First-principles data

Task: estimate the MS-B86bl result for a lead atom occupying a silver lattice site (PbAg) in rhombohedral silver indium selenide (AgInSe<sub>2</sub>) (R-3m) (1 out of 7) (remark: doubtful: it includes the strain energy of another functional's geometry).
Answer: substitution energy E<sub>sub</sub> -0.9 eV

Task: estimate the LDA result for hexagonal La<sub>3</sub>FeAl<sub>3</sub>Si<sub>2</sub> (P-62m) (remark: doubtful: it includes the strain energy of another functional's geometry).
Answer: formation energy per atom -0.5 eV per atom

Task: estimate the HISS+SOC result for a (100) film of Fr4OCl2 (about 14 Å thick (on the ordered crystal's own axes), with Rb for the outermost Fr).
Answer: ionization energy 3.1 eV

Task: estimate the r2SCAN result for orthorhombic ScNiAl<sub>2</sub>(001) (Cmcm) (slab thickness = 10.0 Å).
Answer: ⟨d<sub>NN</sub>⟩ 2.462 angstrom, slab thickness between the outermost nuclei 9.127 angstrom and closest atom–atom distance 2.382 angstrom

Q: What does PET-OMat-S (machine-learned potential) give for a neutral vacant nitrogen site (VN) (site 6 of 8) in monoclinic Ti<sub>3</sub>Mo<sub>4</sub>RuN<sub>8</sub> (Cm) (pure-element reservoirs, 32-atom supercell)?
A: The E<sub>f</sub> is 0.7 eV.

Q: What does HISS+SOC give for tetragonal NbNi(110) (P4/mmm) (slab thickness = 9.6 Å)?
A: The electronic density of states near the Fermi level (within about 0.2 eV) is 0.681 states/eV per atom.

Q: What does HSE06 give for tetragonal TaPdZn<sub>2</sub>(110) (P4/mmm) (slab thickness = 8.1 Å)?
A: The electronic density of states near the Fermi level (within about 0.2 eV) is 0.461 states/eV per atom.

Q: What does r2SCAN give for Au substituting for Ga in rock-salt GaTe (Fm-3m) (1 in 16)?
A: The unit-cell parameter a is 5.850 angstrom, the mean dopant–neighbour distance over the 6 closest atoms is 2.925 angstrom and the change in average atomic volume is -0.765 %.

Task: estimate the HSE06 result for tetragonal AgCd<sub>2</sub>AlO<sub>4</sub>(100) (I-42m) (slab thickness = 12.6 Å).
Answer: ionization energy 7.4 eV

Q: What does r2SCAN give for tetragonal Cd<sub>2</sub>SPo(110) (I-42d) (slab thickness = 8.9 Å)?
A: The ionization energy is 5.6 eV.

Q: What does HISS give for a bismuth atom occupying a tin lattice site (BiSn) in tetragonal strontium orthostannate (Sr<sub>2</sub>SnO<sub>4</sub>) (P4<sub>2</sub>/ncm) (1 out of 4) (remark: doubtful)?
A: The total spin magnetic moment of the cell is 0.500 μB and the largest atomic spin magnetic moment is 0.102 μB.

Task: estimate the r2SCAN result for orthorhombic Rb<sub>2</sub>PdSSe(100) (Cmc2<sub>1</sub>) (slab thickness = 7.4 Å).
Answer: surface energy γ 0.6 J/m²

Task: estimate the r²SCAN+SOC result for a neutral vacant titanium site (VTi) (site 3 of 3) in rhombohedral Ti<sub>5</sub>Ta<sub>3</sub>C<sub>4</sub> (R3m) (pure-element reservoirs, 24-atom supercell) (remark: doubtful: it includes the strain energy of another functional's geometry).
Answer: E<sub>f</sub> 4.6 eV

Task: estimate the r²SCAN+SOC result for orthorhombic BaTeS<sub>3</sub> (Pnma) (remark: doubtful: it includes the strain energy of another functional's geometry).
Answer: formation energy per atom -1.1 eV per atom

Task: estimate the LDA result for a neutral gallium self-interstitial (Ga<sub>i</sub>) in tetragonal Hf<sub>2</sub>In<sub>4</sub>Ga (P4/mbm) (pure-element reservoirs, 28-atom supercell) (remark: doubtful: it includes the strain energy of another functional's geometry).
Answer: E<sub>f</sub> 0.3 eV

Q: What does r2SCAN give for a neutral vacant gallium site (Va<sub>Ga</sub>) (7-fold site) in orthorhombic HfV<sub>6</sub>Ga<sub>6</sub> (Immm) (periodic cell with 26 atoms)?
A: The electronic density of states near the Fermi level (within about 0.4 eV) is 0.791 states/eV per atom.

Q: What does PBEsol give for a lutetium atom occupying an indium lattice site (LuIn) in 3R-copper indium oxide (1 out of 7)?
A: The substitution energy E<sub>sub</sub> is -4.6 eV.

Task: estimate the r2SCAN result for tetragonal AgSn<sub>4</sub>Se<sub>5</sub>(110) (I4/m) (slab thickness = 6.5 Å).
Answer: work function 4.5 eV

Q: What does PBEsol give for a neutral vacant tin site (VSn) in tetragonal CuSnSb<sub>2</sub> (I-42d) (pure-element reservoirs, 32-atom supercell)?
A: The E<sub>f</sub> is 2.0 eV.

Q: What does HSE06 give for trigonal BaCu<sub>2</sub>Se<sub>2</sub>(11-20) (P-3m1) (slab thickness = 10.4 Å)?
A: The calculated smallest direct gap is 1.813 eV.
When BaCu2Se2 (Pnma) is measured, the optical gap is 1.8 eV (roughly, at room temperature, by optical transmission and diffuse reflectance, on a polycrystal).

Task: estimate the HSE06 result for the (010) surface of Ca2Ni (Pnma) (5.9 Å film) (remark: doubtful).
Answer: electronic density of states near the Fermi level (within about 0.2 eV) 0.418 states/eV per atom

Q: What does PBEsol give for tetragonal Sr<sub>2</sub>Ca(110) (I4/mmm) (slab thickness = 14.5 Å)?
A: The surface energy γ is 0.4 J/m².

Q: What does HSE12s give for orthorhombic Ta<sub>3</sub>Pd(100) (Cmmm) (slab thickness = 6.9 Å)?
A: The electronic density of states near the Fermi level (within about 0.2 eV) is 0.862 states/eV per atom.

Q: What does r²SCAN-L give for a neutral vacant lead site (VPb) (site 1 of 2) in rhombohedral PtNiPb<sub>2</sub>O<sub>6</sub> (R3) (periodic cell with 40 atoms) (remark: not the ground state)?
A: The electronic density of states near the Fermi level (within about 0.4 eV) is 0.296 states/eV per atom, the near-E<sub>F</sub> spin polarization is -15.51 %, the total spin magnetic moment of the cell is 7.003 μB and the largest atomic spin magnetic moment is 1.516 μB.